K₂V₅O₁₃ (space group #107) was studied in PBE+U, where its magnetic moment equals 0.1 μB per atom. Within optB86b-vdW, Rb₂AgMnF₆ (space group #225) (+1.6% uniaxial strain along [111]) is found to have a magnetic moment of 0.4 μB per atom. InCrO₃ (space group #161) (-1% biaxial strain in the (10-10) plane) was studied in vdW-DF2, where its magnetic moment equals 0.6 μB per atom. Within PBE, Co3O4 (space group Fd-3m) (at 3 GPa) is found to have a magnetic moment of 0.0 μB per atom. PdNi (space group #187) (-0.75% biaxial strain in the (10-10) plane) was studied in PBEsol, where its magnetic moment equals 0.6 μB per atom. Gd₂O₃ (space group #164) (on the lattice of La2O3) was studied in WC, where its magnetic moment equals 2.8 μB per atom. Fe3Pt2Ni3 (space group P4mm) (-4.5% uniaxial strain along [110], other dimensions held) was studied in PBEsol, where its magnetic moment equals 1.3 μB per atom. Within PBEsol, MnSb (space group #194) is found to have a magnetic moment of 1.4 μB per atom. As measured, it has a saturation moment per atom of 1.76 μB (extrapolated to 0 K). Within PBE, VN (space group #225) (on the lattice of NbN) (remark: doubtful) is found to have a magnetic moment of 0.6 μB per atom. TaCrN₂ (space group #174) was studied in PBE, where its magnetic moment equals 0.3 μB per atom. ScCo₄Si (space group #187) was studied in PBE, where its magnetic moment equals 0.7 μB per atom. ScVAs₃I₃ (space group #6) (+2.4% biaxial strain in the (001) plane, other dimensions held) was studied in PBE+D3(BJ), where its magnetic moment equals 0.3 μB per atom. MnCoB₂ (space group #31) was studied in r²SCAN+rVV10, where its magnetic moment equals 0.5 μB per atom. Experiment gives Co0.5Mn0.5B (alloy, Pnma) a saturation moment per atom of 0.4245 μB (VSM). NiFe (space group #187) was studied in PBEsol, where its magnetic moment equals 1.5 μB per atom. When Fe0.5Ni0.5 (alloy, Fm-3m) is measured, the saturation moment per atom is 1.56 μB (single crystal, 300 K, disordered, volume magnetization). MnFe₂Al (space group #139) (+1.5% biaxial strain in the (100) plane, other dimensions held) was studied in PBE, where its magnetic moment equals 0.0 μB per atom. Experimentally, unstrained MnFe2Al (L21) has a saturation moment per atom of 0.395 μB (spontaneous magnetisation at 4.2 or 5 K). Lu₂Ni₁₂AsP₆ (space group #6) was studied in PBE, where its magnetic moment equals 0.0 μB per atom. Mn₃BN₃ (space group #123) was studied in PBEsol, where its magnetic moment equals 1.2 μB per atom. KCrO₂ (space group #12) (-1% biaxial strain in the (100) plane) was studied in PBEsol, where its magnetic moment equals 0.0 μB per atom. Within PW91, zeta-Mn₂N (-1.2% uniaxial strain along [001]) is found to have a magnetic moment of 1.2 μB per atom. Within PBE, La₃Re₂O₁₀ (space group #12) (-1.5% biaxial strain in the (001) plane) is found to have a magnetic moment of 0.0 μB per atom. Hf4Fe2B (space group Fd-3m) was studied in PBE, where its magnetic moment equals 0.2 μB per atom. Within TPSS, Ba₂TiRuO₆ (space group #123) (-0.5% biaxial strain in the (001) plane) (remark: doubtful) is found to have a magnetic moment of 0.1 μB per atom. Within PBEsol, cubic PbVO₃ is found to have a magnetic moment of 0.1 μB per atom. Within LAK, CoPdCu (space group #164) is found to have a magnetic moment of 0.7 μB per atom.